We ran r2SCAN on monoclinic Cs2CaSnO4 in P21/m and found that its clamped-ion permittivity ε_∞ computed with the r2SCAN functional is 3.12.
We ran Boltzmann equation in PET-MAD, on a structure that the potential relaxed and DFT didn't on orthorhombic AlSiF7 in Imma (temperature: 300) and found that its MLIP-BTE ⟨κ_lat⟩ at 300 K is 4.99 W/mK, its mean lattice contribution to the thermal conductivity at 300 K with all elements monoisotopic (Boltzmann equation, machine-learnt potential) is 5.00 W/mK, its average phonon linewidth-to-frequency ratio at 300 K from the Boltzmann transport equation with a machine-learned interatomic potential is 1.9 %, its κ_C/(κ_P + κ_C) at 300 K (phonon BTE, ML potential) is 11 %, its fraction of the scattering of heat-carrying phonons arising from four-phonon (4ph) processes at 300 K in a Boltzmann transport calculation with a machine learning interatomic potential (MLIP) is 14 % and its MLIP-BTE mean free path Λ_50 at 50% thermal conductivity accumulation at 300 K is 13.8 nm.
When orthorhombic Rb2ZrS4 in Pbca is calculated with r2SCAN+rVV10, the formation energy per atom is -1.53 eV atom⁻¹.
We ran r2SCAN on LBO (LiB3O5) in Pna21 and found that its r2SCAN Boltzmann-transport lattice thermal conductivity κ_l along the best-conducting direction at 300 K is 7.07 W/mK, its phonon mean free path at 50% cumulative lattice thermal conductivity at 300 K (BTE, r2SCAN) is 28.2 nm, its r2SCAN-BTE orientationally averaged lattice thermal conductivity at 300 K in the isotopically pure limit is 5.87 W/mK and its fractional four-phonon contribution to the inverse lifetime of heat-carrying phonons at 300 K from Boltzmann transport theory at the r2SCAN level is 8 %.
When tetragonal HfAg2 in I4/mmm is calculated with PBEsol, the formation energy per atom is -0.06 eV atom⁻¹.
When WP2H in R-3m is calculated with r2SCAN, of the electrons alone, at long wavelengths, the Δn is 1.858 and the index of refraction (n) is 4.015.
We ran r2SCAN with the coupling to phonons on hexagonal ReZn in P-6m2 and found that its Sommerfeld constant γ from r2SCAN is 3.42 mJ/(mol K²).
We ran DD-r2SCANH with spin-orbit coupling on trigonal Sc2UO6 in P-31m and found that its minimum direct energy gap less the fundamental gap with the dielectric-dependent hybrid DD-r²SCANH is 0.05 eV.
When tetragonal Ca2PdH4 in I4/mmm is calculated with r2SCAN, the magnetic moment is 0.00 μB/atom.
We ran Boltzmann equation in PET-MAD, on a structure that the potential relaxed and DFT didn't on tetragonal CaAl2S4 in I422 (temperature: 300) and found that its κ_C/(κ_P + κ_C) at 300 K (phonon BTE, ML potential) is 9 %, its fraction of the scattering of heat-carrying phonons arising from four-phonon (4ph) processes at 300 K in a Boltzmann transport calculation with a machine learning interatomic potential (MLIP) is 19 % and its MLIP-BTE mean free path Λ_50 at 50% thermal conductivity accumulation at 300 K is 5.2 nm.
When orthorhombic ScRh2H3 in Imm2 is calculated with r2SCAN, the average volume per atom is 9.7 A^3/atom.
When cubic K2UZrO6 in Fm-3m is calculated with LDA, the D_calc is 5.89 g/cc.
When trigonal Fr2YAcS4 in P-3m1 is calculated with HSE06, the calculated minimum direct band gap is 3.58 eV.
When trigonal GeBr2 in P-3m1 is calculated with r2SCAN, the average volume per atom is 30.8 A^3/atom. When GeBr2 (P21/c) is measured, the volume is 30.49 Å³/atom (diffraction).
We ran PBEsol on Th2O2Te in I4/mmm and found that its magnetic moment is 0.00 μB/atom.
When hexagonal Ar3Hg in P63/mmc is calculated with r2SCAN+D3, the D_calc is 2.56 g/cc.